crystal & space group & system & theory & theoretical band-gap energy [eV] & observed \\
\hline
Mo3Cr3Si2 & R32 & uniaxially strained by +3% along [0001], zero transverse strain & revPBE & 0.00 & - \\
InGa7N8 & P3m1 & - & LDA & 0.97 & - \\
In6Se5S & - & two-dimensional structure, ε_biax = -2.4% in plane & HSE06@PBE & 2.89 & - \\
Ga4P3Sb & Amm2 & uniaxial [100] strain of +0.5% & RPBE & 0.00 & - \\
CsI & Pm-3m & on the lattice of CsBr & MS2 & 4.27 & unstrained CsI (Pm-3m): band gap = 6.2 eV \\
GaP & F-43m & at the lattice parameters of GaAs & HSE06+D3(BJ) & 1.44 & unstrained GaP (sphalerite, F-43m): band gap = 2.24 eV (298 K) \\
TaWMo2 & P2/m & +1% biaxial strain in the (001) plane & r2SCAN & 0.00 & - \\
Zn3In2S6 & P3m1 & +2.25% uniaxial strain along [1-100] & HSE06 & 0.84 & unstrained Zn3In2S6 (P3m1): band gap = 2.8 eV (optical absorption) \\
K5SrCaP3 & I-4m2 & - & PBE0@PBE & 1.68 & - \\
TiTaNb2 & Pmmm & - & PBEsol & 0.00 & - \\
InAlN2 & P-6m2 & - & PBE0@PBE & 2.56 & Al0.5In0.5N (alloy, wurtzite, P63mc): optical gap = 2.56 eV (film, sputtered on sapphire, degenerate n-type 10^20-10^21 cm-3, Burstein-Moss shifted) \\
CsCl-type CsAu & - & uniaxially strained by +2.4% along [001], zero transverse strain & HSE06@PBE & 1.25 & unstrained CsAu (Pm-3m): optical gap = 2.6 eV (optical absorption) \\
Al2NP & P3m1 & - & HSE06 & 0.20 & - \\
RbO4Cl & F-43m & - & r2SCAN & 5.73 & - \\
PbZnNCl & P3m1 & - & PBE+D3(BJ) & 1.39 & - \\
monoclinic HfO2 & P21/c & -1.5% biaxial strain in the (010) plane & WC & 3.85 & unstrained HfO2 (monoclinic, P21/c): band gap = 6.0 eV (approximate) \\